Computed values

Within PET-OMat-S (machine-learned potential), ScNbO4 (I41/a) (at 5 GPa) is found to have a mean atomic volume of 11.0 Å³ per atom.
Within GGA-PBE, 3R-MoSSe ((0001) in-plane biaxial strain of -2%) is found to have an effective mass of electrons of 0.49 m0.
Within GGA-PBE, Ge5Si9 (Cm) (under +1.2% shear between [001] and [010]) is found to have a directionally averaged hole effective mass (harmonic mean) of 0.174 m0, a strain energy of 0.587 meV atom⁻¹ and a shearing stress (τ) of 0.762 GPa.
AlB2N2P (Cm) (uniaxially strained by -0.5% along [001]) was studied in PBE+D3(BJ) (remark: without LO-TO splitting), where its highest optical phonon frequency at Γ equals 1379 cm^-1.
LiPdO6Cl (P312) was studied in PET-OMAD-S (machine-learned potential), where its K_0 equals 76 GPa.
A 2D form of ZrSeTe (biaxially strained in plane by -1%) was studied in GGA-PBE, where its work function φ equals 4.92 eV.
Within r2SCAN+SOC, ThPt3 (Pm-3m) is found to have an electronic DOS in a window of about ±0.2 eV centered on the Fermi energy of 0.606 states/eV per atom and a ⟨v_F⟩ of 1.727 10⁵ m/s.
Bi3Se4Br (C2/m) (-1.6% uniaxial strain along [010]) was studied in GGA-PBEsol, where its maximum first-shell bond length around selenium equals 2.833 Å and its ⟨ε_⊥⟩ equals 0.481 %.
Within GGA-PBEsol, GeSi7 (C2/m) (-0.75% biaxial strain in the (010) plane) is found to have a calculated bandgap of 0.35 eV.
wurtzite InSb (P63mc) was studied in GGA-PBEsol, where its mean atomic volume equals 34.5 Å³ per atom. Measurements on InSb (F-43m) find a volume of 33.98 Å³/atom (diffraction).
Within GGA-PBE, cubic BaCl2 (uniaxial [001] strain of +1.5%, laterally clamped) (remark: without LO-TO splitting) is found to have a highest optical phonon frequency at Γ of 151 cm^-1.
SnGeSi14 (P-42m) was studied in HSE06 hybrid DFT, where its calculated direct gap E_g,dir equals 0.876 eV.
2H-WSe2 ((0001) in-plane biaxial strain of +1%) was studied in PBE+D3(BJ), where its strain energy equals 2.640 meV atom⁻¹ and its mean in-plane normal stress in the tension-positive convention equals 2.261 GPa.
W4BSe (I-4m2) was studied in GGA-PBE, where its mean atomic volume equals 15.3 Å³ per atom.
Within rev-vdW-DF2, CdZnSSe (Amm2) is found to have a mass per unit volume of 5.756 g cm⁻³, a mean NN distance of 2.565 Å, a unit-cell parameter a of 3.692 Å, a unit cell dimension b of 3.524 Å, a c of 12.81 Å and an average nearest-neighbor distance at the 6-coordinate Cd site of 2.795 Å.
Within PBE+D3(BJ), V2TaAsS6 (Cm) is found to have a mass per unit volume of 4.905 g cm⁻³, a mean NN distance of 2.266 Å, a unit-cell parameter a of 5.600 Å, a unit cell dimension b of 9.871 Å, a c of 6.962 Å and an interaxial angle β in the conventional cell of 104.6 degrees.
Within HSE06@PBE, spinel Si3N4 ((001) in-plane biaxial strain of +0.75%) is found to have a calculated direct gap E_g,dir of 4.620 eV. In the lab, unstrained Si3N4 (c (cubic), Fd-3m) shows a band gap of 4.8 eV.
AgSbSe2 (P3m1) was studied in GGA-PBE, where its mass per unit volume equals 5.198 g cm⁻³, its mean NN distance equals 2.637 Å, its unit-cell parameter a equals 4.758 Å, its c equals 6.313 Å and its average nearest-neighbor distance at the 4-coordinate Sb site equals 2.736 Å. As measured, AgSbSe2 (halite, Fm-3m) has a density of 6.6 g/cm³.
Ba2SnTiO6 (P4/mmm) (at 2 GPa) was studied in MS2 (remark: doubtful), where its effective mass of electrons equals 0.70 m0.
Sb2Se3 (Pnma) (uniaxial [010] strain of +3%, laterally clamped) was studied in PBE+D3, where its calculated bandgap equals 0.64 eV. Experiment gives unstrained Sb2Se3 (orthorhombic, Pnma) a band gap of 1.2 eV.
SrO (P63/mmc) (initial structure: wurtzite) was studied in MACE-MPA-0 (machine-learned potential), where its relative total energy (P63/mmc phase taken as zero) equals -26.72 meV atom⁻¹.
Zn5S2Se3 (I-4m2) (+0.5% biaxial strain in the (100) plane) was studied in GGA-PBE, where its calculated direct gap E_g,dir equals 1.341 eV. Measurements on ZnS0.4Se0.6 (alloy, F-43m) find a band gap of 2.83 eV (film, optical transmittance).
Within GGA-PBEsol, AuGaAl (F-43m) (on the lattice of CuGaAl) is found to have a mean NN distance of 2.481 Å and an average nearest-neighbor distance at the 8-coordinate Au site of 2.481 Å.
NaAgBr2 (P3m1) was studied in r2SCAN meta-GGA, where its directionally averaged hole effective mass (harmonic mean) equals 1.158 m0.